First-principles data

1. Cd5S6Zn (P3m1): GGA-PBEsol (remark: doubtful) static k value 10
2. CdMoO6Te (P-421m): PBE+D3(BJ) (remark: without LO-TO splitting) maximum zone-center phonon frequency (no LO-TO splitting) 930 cm-1
3. LaO8ScTa2 (Cm), +2% uniaxial strain along [100]: BLYP (remark: doubtful) orientationally averaged effective hole mass (harmonic average) 5.001 m_e
4. I2Mg (R-3m), -2.4% biaxial strain in the (0001) plane: PBE+D3(BJ) energy relative to the unstrained structure 7.975 meV per atom, average in-plane stress (tensile positive) -1.605 GPa
5. NSc (P63/mmc): GGA-PBE volume 13 Å3/atom [lab value: NSc (Fm-3m): volume = 11.46 Å³/atom (diffraction)]
6. Pb2ZrTiO6 (P4/mmm): rSCAN calculated minimum vertical band gap 2.701 eV
7. cubic PbHfO3 (Pm-3m), started as Pmmm: SevenNet-l3i5 (machine-learned potential) volume 14 Å3/atom [lab value: PbHfO3 (Pbam): volume = 14.10 Å³/atom (100 K, diffraction)]
8. cristobalite-type BPO4 (I-4), +1.6% biaxial strain in the (001) plane, other dimensions held: GGA-PBEsol (remark: without LO-TO splitting) maximum zone-center phonon frequency (no LO-TO splitting) 1104 cm-1
9. GdTaO4 (P2/c), +1.5% biaxial strain in the (100) plane: SevenNet-l3i5 (machine-learned potential) volume 13 Å3/atom [lab value: unstrained GdTaO4 (P2/c): volume = 12.61 Å³/atom (diffraction)]
10. Al2PBr (R-3m), at 1.5 GPa: GGA-PBE lattice parameter along the a axis 3.748 Å, cell parameter along the c axis 19.86 Å, density 3.398 g/cm^3, mean nearest-neighbour distance 2.630 Å, minimum distance from Al to its nearest neighbors 2.521 Å, longest Al bond length in the first coordination shell 2.521 Å
11. ordered Hf0.2Ti0.8N (R-3m): GGA-PBE minimum optical phonon frequency ω_min at the Γ point (imaginary modes negative) 107.0 cm-1
12. CN2NbW2 (Cm), -0.75% biaxial strain in the (001) plane: GGA-PBEsol volume 10 Å3/atom
13. CuGaO8W2 (P2): r²SCAN lattice parameter along the a axis 4.610 Å, unit-cell parameter b 5.649 Å, cell parameter along the c axis 4.926 Å, density 8.143 g/cm^3, mean nearest-neighbour distance 1.878 Å, lattice angle β of the conventional cell 90.60 deg
14. AgBr2Cu (R3m): GGA-PBE calculated minimum vertical band gap 0.455 eV
15. KLaO6Zr2 (I-42m): PBEsol+D3(BJ) orientationally averaged effective hole mass (harmonic average) 1.283 m_e
16. Br3NSc2 (Ibam), at 3 GPa: TPSS calculated minimum vertical band gap 2.016 eV